Simulation summary

Task: estimate the G0W0@r2SCAN (with r2SCAN's spin-orbit coupling added) result for rutile tin dioxide (P4₂/mnm).
Answer: computed Eg^dir (G0W0+SOC) 3.31 eV and computed minimum direct gap minus fundamental gap from G0W0 with spin-orbit coupling 0.00 eV

Task: estimate the r²SCAN result for wurtzite magnesium telluride.
Answer: G-modulus 13 GPa and Young modulus 35 GPa

Q: What does r²SCAN give for cubic N₈Zr₇ (Fm3̄m)?
A: The cell volume per atom is 12.7 A^3/atom.

Q: What does r2SCAN+rVV10 give for orthorhombic Nb₈NiPTe₈ (Pba2)?
A: The heat of formation is -0.63 eV per atom.

Task: estimate the r2SCAN+DMFT at 600 K with a fixed double counting, paramagnetic, with an assumed rate for phonons result for ThMn2Fe2P12 (C2/m) (double counting: fixed, bands: r2scan, kelvin: 600).
Answer: ρ_DMFT(600 K) 340 μΩ-cm

Experimentally, LaC2 (I4/mmm) has a volume of 16.95 Å³/atom (diffraction).
Q: What does r²SCAN give for CaC2-type lanthanum dicarbide?
A: The cell volume per atom is 17.1 A^3/atom.

Task: estimate the the Boltzmann equation for a metal (on r2SCAN's electron-phonon coupling, with PBEsol's spin-orbit correction) result for Sc3P2Te (P63/mmc) (spin-orbit: if heavy).
Answer: electron-phonon resistivity ρe-ph at T = 300 K 18.65 μΩ-cm, phonon-limited resistivity at 300 K along the most conductive direction (r2SCAN, with any spin-orbit correction) 12.57 μΩ-cm, r2SCAN electrical resistivity anisotropy ratio (max/min, including any SOC correction) 46.96, electron mean free path λ at 300 K (r2SCAN, with any SOC correction) 14.8 nm, electron transport relaxation time τtr at 300 K (Drude model, r2SCAN, incl. any SOC correction) 28.3 fs and electrical resistivity of a square nanowire 8 nm wide at 300 K (r2SCAN, with any SOC correction) 26.5 μΩ-cm

Task: estimate the r²SCAN result for β-gallium selenide (P6₃/mmc).
Answer: magnetic moment 0.00 μ_B/atom

Task: estimate the r²SCAN result for monoclinic B₂C₁₆Ca (Cm).
Answer: density 1.92 g/cm^3, formation energy with respect to competing phases 39 meV atom⁻¹, cohesive energy per atom 7.25 eV per atom and total DOS at the Fermi energy 0.01 per eV per atom

Q: What does r²SCAN give for orthorhombic tantalum oxynitride (Pmn2₁)?
A: The magnetic moment is 0.00 μ_B/atom.

Task: estimate the Boltzmann equation in PET-OMat, on a structure that the potential relaxed and DFT didn't result for cubic Mg₃O₄V (Pm3̄m) (temperature: 300).
Answer: mean frequency-normalised phonon linewidth at 300 K from MLIP-based Boltzmann transport 1.04 %, fractional contribution of the wave-like channel to κph at T = 300 K from the BTE using a machine-learning potential (MLP) 2.07 %, τ_4ph⁻¹/τ_tot⁻¹ for heat-carrying phonons at T = 300 K (machine-learned potential, Boltzmann equation) 9.9 % and phonon mean-free-path at a normalised accumulated thermal conductivity of 0.5 at 300 K (Peierls–Boltzmann equation, ML interatomic potential) 43.5 nm

Task: estimate the HSE06 result for monoclinic mercurous tungstate (P2₁/c).
Answer: computed electronic band gap 3.35 eV